Simulation summary

According to r2SCAN, Ti₂Co in Cmcm, orthorhombic has a saturation magnetization of 0.008 T and a spin polarization ratio at the Fermi level of 40 %.
When HfFe2 (Fd-3m) is measured, the saturation moment per atom is 1.12 μB (4.2 K, saturation magnetization). At the r2SCAN level, C36 HfFe2 in P63/mmc shows a saturation magnetization of 0.99 T and a spin polarization ratio at the Fermi level of 3 %.
According to r2SCAN, Zr₃CuGa₃ in C2/m, monoclinic has a saturation magnetization of 0.044 T and a spin polarization ratio at the Fermi level of -8 %.
According to r2SCAN, Ca2Co5C4 in Fmmm has a saturation magnetization of 0.073 T and a spin polarization ratio at the Fermi level of 10 %.
At the r2SCAN level, TiVMn in Amm2, orthorhombic shows a saturation magnetization of 0.18 T and a spin polarization ratio at the Fermi level of 44 %.
According to r2SCAN, AgMn₂Se₄ in P2/m, monoclinic has a saturation magnetization of 0.53 T and a spin polarization ratio at the Fermi level of 100 %.
According to r2SCAN+rVV10, Cs₃AcNp₂Te₆ in C2/m, monoclinic has a saturation magnetization of 0.18 T.
According to r2SCAN+U+rVV10, KMgVCl6 in C2/c has a saturation magnetization of 0.099 T.